Q: What does vdW-DF-cx give for PtSSe in #12 (ε_biax = +1.2% in the (100) plane)?
A: The theoretical Eg (direct) is 0.756 eV.

Task: estimate the PBEsol result for ZrGeO₄ in #65.
Answer: theoretical Eg (direct) 1.345 eV

Q: What does GLLB-SC give for SrSnH₆ in #225?
A: The theoretical Eg (direct) is 4.701 eV.

Q: What does TASK give for GeSiC₂ in #187 (under uniaxial strain of +1.5% in the [11̄00] direction)?
A: The theoretical Eg (direct) is 2.333 eV.

Task: estimate the r2SCAN+D3(BJ) result for chalcopyrite AgAlTe₂.
Answer: theoretical Eg (direct) 1.767 eV
In the lab, it shows a band gap of 2.3 eV.

Q: What does BLYP give for Sr₃In₄O₉ in #146 (keeping the Sr₃Lu₄O₉ lattice)?
A: The theoretical Eg (direct) is 1.599 eV.

Q: What does HISS give for Mg₃Zn₃S₄Te₂ in #156?
A: The theoretical Eg (direct) is 1.475 eV and the harmonic mean of the directional hole effective masses is 0.427 m_0.

Q: What does CAM-B3LYP give for Cd₃Zn₃S₂Te₄ in #156?
A: The theoretical Eg (direct) is 3.385 eV, the shear modulus (VRH average) is 20.66 GPa, the modulus of elasticity (Hill average) is 54.46 GPa, the stiffness matrix element C11 is 74.67 GPa, the stiffness matrix element C12 is 38.26 GPa and the stiffness matrix element C13 is 30.71 GPa.

Q: What does PBE0-1/3 give for BaZnO₂ in #63 (at 15 gigapascals)?
A: The theoretical Eg (direct) is 5.778 eV.

Q: What does DD-RSH-CAM give for RbScO₂ in #129 (at 3 gigapascals)?
A: The theoretical Eg (direct) is 7.185 eV.

Q: What does HISS+SOC give for Cd₂Zr₃O₈ in #12 (under uniaxial strain of -0.8% in the [001] direction)?
A: The theoretical Eg (direct) is 5.868 eV.

Task: estimate the PBEsol+D3(BJ) result for Be₂ZnSe₃ in #9 (ε_biax = +2.4% in the (001) plane).
Answer: theoretical Eg (direct) 2.502 eV

Task: estimate the r2SCAN result for Mo2SSe2Te in Pm (+2% biaxial strain in the (001) plane).
Answer: theoretical Eg (direct) 1.314 eV

Q: What does PBEsol give for GaNbO₄ in #119 (keeping the AlNbO₄ lattice)?
A: The theoretical Eg (direct) is 2.210 eV.

Q: What does HSE06 give for Ba2La2O5 in C2/m?
A: The theoretical Eg (direct) is 4.373 eV and the harmonic mean of the directional hole effective masses is 1.210 m_0.

Q: What does HSE06 give for Ru₂CO in #160?
A: The theoretical Eg (direct) is 1.298 eV.